DFT results

1. FeTh4I4 [C2/m]: r2SCAN+rVV10 density 7.74 g/cm³, energy above competing phases 190 meV/atom, cohesive energy 4.67 eV/atom
2. V2CaAs2 [I4/mmm, #139]: r2SCAN volume 18.4 Å³ per atom
3. TlHgK [Pnma, #62]: r2SCAN volume 33.0 Å³ per atom
4. Zn2CuCa2As3 [P6_3/mmc, #194]: DD-RSH-CAM with spin-orbit coupling calculated excess of the least direct gap over the band gap by DD-RSH-CAM 0.02 eV
5. Cu3K3PN [R3m, #160]: HSEsol calculated band gap 2.18 eV
6. BaS2O7 (barium pyrosulfate) [P1, #1]: HSE06 net magnetic moment 0.00 μB per atom
7. VCsF3 [R-3m, #166]: r2SCAN+U density 4.66 g/cm³, energy above competing phases 7 meV/atom
8. ScCsCl3 [P6_3/mmc, #194]: r2SCAN+rVV10 density 3.42 g/cm³, energy above competing phases 22 meV/atom, cohesive energy 4.14 eV/atom
9. BaMg4SiAs2 [R-3m]: r2SCAN+rVV10 density 3.48 g/cm³, energy above competing phases -1 meV/atom, cohesive energy 3.35 eV/atom
10. TiCoBe2 [I4/mmm]: r2SCAN formation energy -0.20 eV per atom
11. Mn5CuNa4O10 [C2/m, #12]: r2SCAN (remark: the magnetic order is undecided) largest atomic moment 3.24 μB, magnetisation 0.00 T, lead of parallel spins over the best other order -29 meV per magnetic atom
12. Cs2AlH6B [Cmcm, #63]: r2SCAN formation energy -0.37 eV per atom
13. AgBrCl4 [Pccm, #49]: PBE volume 44.1 Å³ per atom
14. cubic indium nitride: r2SCAN density 6.85 g/cm³, energy above competing phases 13 meV/atom, cohesive energy 3.68 eV/atom, states at Fermi level 0.00 per eV per atom [experimental value: density = 6.97 g/cm³ (cubic, X-ray); InN (P63mc): cohesive energy = 3.86 eV per atom (heats of formation)]
15. Mn2AlTi3O8 [R-3m]: r2SCAN density 4.47 g/cm³, cohesive energy 6.17 eV/atom
16. NiLiS2 [I-42d, #122]: r2SCAN linear response, mean field mean-field Néel temperature by linear response 727 K
17. TiPdF6 [R-3, #148]: r2SCAN+rVV10 net magnetic moment 0.00 μB per atom
18. antiperovskite Mg3AsN [Pm-3m]: HSEsol calculated least direct gap 2.29 eV, density 3.68 g/cm³, energy above competing phases -68 meV/atom
19. Co2BaS4 [I4/m, #87]: r2SCAN volume 21.7 Å³ per atom
20. LuSmO3 [Cmcm, #63]: PBE formation energy -3.38 eV per atom
21. ordered Ba2NI0.2Br0.8 [R-3m, #166]: HSE06 calculated least direct gap 1.91 eV
22. CuCr2O12S2 [P-1, #2]: r2SCAN formation energy -1.50 eV per atom
23. CrNa2F6 [P4_2/mnm, #136]: r2SCAN formation energy -2.95 eV per atom
24. ordered TaTe0.5Se1.5 [R3m, #160]: optB86b-vdW density 8.70 g/cm³, energy above competing phases 22 meV/atom, states at Fermi level 0.96 per eV per atom
25. PdBi2 [Pa-3], compare: structure: PBEsol volume in PBEsol 25.19 Å³ per atom, formation energy in PBEsol -0.219 eV per atom [experimental value: PdBi2 (I4/mmm): volume = 24.46 Å³/atom (diffraction)]
26. CeLaTeF4 [P6_3mc, #186]: r2SCAN+U volume 17.9 Å³ per atom
27. LaCuSeS [P1]: r2SCAN formation energy -1.62 eV per atom
28. FeSr9O10 [Pmmm, #47], double counting: following, kelvin: 600: PBEsol+DMFT at 600 K magnetic ions' share of the states at the poorer edge of the gap by DMFT, taken as 0 if there is no gap or a wide band sets it 64 %
29. Na2MnRuO4 [P2/m]: r2SCAN+U (remark: the magnetic order is undecided) largest atomic moment 4.06 μB, magnetisation 0.00 T, lead of parallel spins over the best other order -128 meV per magnetic atom
30. Ba8YNi [P-3m1]: r2SCAN volume 54.6 Å³ per atom
31. BaNi3V2O10H2 [R-3m, #166]: r2SCAN+U+rVV10 (remark: the magnetic order is undecided) net magnetic moment 0.11 μB per atom
32. Pd2SnSb [P-6m2]: r2SCAN net magnetic moment 0.00 μB per atom